DFT results

formula, space group, case, functional, result, lab value
AgAu2, I4/mcm, -, PBE, DOS within ~0.2 eV of EF 0.293 states/eV per atom, -
Ti2HfC3, I4/mmm, -, r2SCAN, DOS within ~0.2 eV of EF 0.121 states/eV per atom, -
fluorite-type Ga2Pt, Fm-3m, -, PBE, DOS within ~0.2 eV of EF 0.412 states/eV per atom; mean carrier speed at the Fermi energy 9.889 10⁵ m/s, -
Mo, Im-3m, +1.5% shear strain between [110] and [001], PBEsol, DOS within ~0.2 eV of EF 0.612 states/eV per atom; mean carrier speed at the Fermi energy 8.088 10⁵ m/s; direction-averaged Drude plasma frequency 8.873 eV; ⟨ρλ⟩ (orientational average) 5.825 10⁻¹⁶ Ω m²; strain energy per atom 1.323 meV atom⁻¹; shearing stress 1.711 GPa, "Mo (Im-3m): product of resistivity and mean free path = 7.7 10⁻¹⁶ Ω m² (film, 295 K, by Fuchs' model, Fuchs-Sondheimer fit of resistivity against thickness); unstrained Mo (Im-3m): plasma energy = 7.46 eV (by Drude fit to optical constants)"
NbWC2, P-6m2, -, PBEsol, DOS within ~0.2 eV of EF 0.508 states/eV per atom; mean carrier speed at the Fermi energy 3.720 10⁵ m/s; direction-averaged Drude plasma frequency 4.529 eV; ab-plane unscreened plasma frequency 5.166 eV; free-carrier plasma energy in the c direction 2.856 eV; ⟨ρλ⟩ (orientational average) 10.53 10⁻¹⁶ Ω m², -
TaCoCuAl, P4mm, -, PBE, DOS within ~0.2 eV of EF 0.659 states/eV per atom; mean carrier speed at the Fermi energy 3.460 10⁵ m/s, -
B1 scandium nitride, -, biaxially strained by +1.5% in the (001) plane, WC, DOS within ~0.2 eV of EF 0.027 states/eV per atom; strain energy per atom 7.329 meV atom⁻¹; half-trace of the in-plane stress tensor (compression negative) 6.739 GPa, -
ZnLa, Pm-3m, biaxially strained by -1.5% in the (110) plane, LDA (VWN), DOS within ~0.2 eV of EF 0.995 states/eV per atom; mean carrier speed at the Fermi energy 4.513 10⁵ m/s, -
δ-titanium hydride, Fm-3m, at 6 GPa, r2SCAN, DOS within ~0.2 eV of EF 0.534 states/eV per atom; mean carrier speed at the Fermi energy 2.018 10⁵ m/s, -
indium monoselenide, Fm-3m, at the lattice parameters of InTe, PBEsol, DOS within ~0.2 eV of EF 0.600 states/eV per atom; mean carrier speed at the Fermi energy 7.105 10⁵ m/s; direction-averaged Drude plasma frequency 5.676 eV; ⟨ρλ⟩ (orientational average) 12.07 10⁻¹⁶ Ω m², -
ordered In0.5Al0.5P, R-3m, at the lattice parameters of InGaP2, PBEsol, DOS within ~0.2 eV of EF 0.483 states/eV per atom; mean carrier speed at the Fermi energy 5.739 10⁵ m/s; direction-averaged Drude plasma frequency 5.467 eV; ab-plane unscreened plasma frequency 5.109 eV; free-carrier plasma energy in the c direction 6.120 eV; ⟨ρλ⟩ (orientational average) 11.84 10⁻¹⁶ Ω m², -
NbHfCSi, P4/mmm, -, PBEsol, DOS within ~0.2 eV of EF 0.418 states/eV per atom; mean carrier speed at the Fermi energy 5.083 10⁵ m/s; Voigt–Reuss–Hill shear modulus 106.3 GPa; VRH Young's modulus 267.1 GPa; C11 307.9 GPa; C12 156.9 GPa, -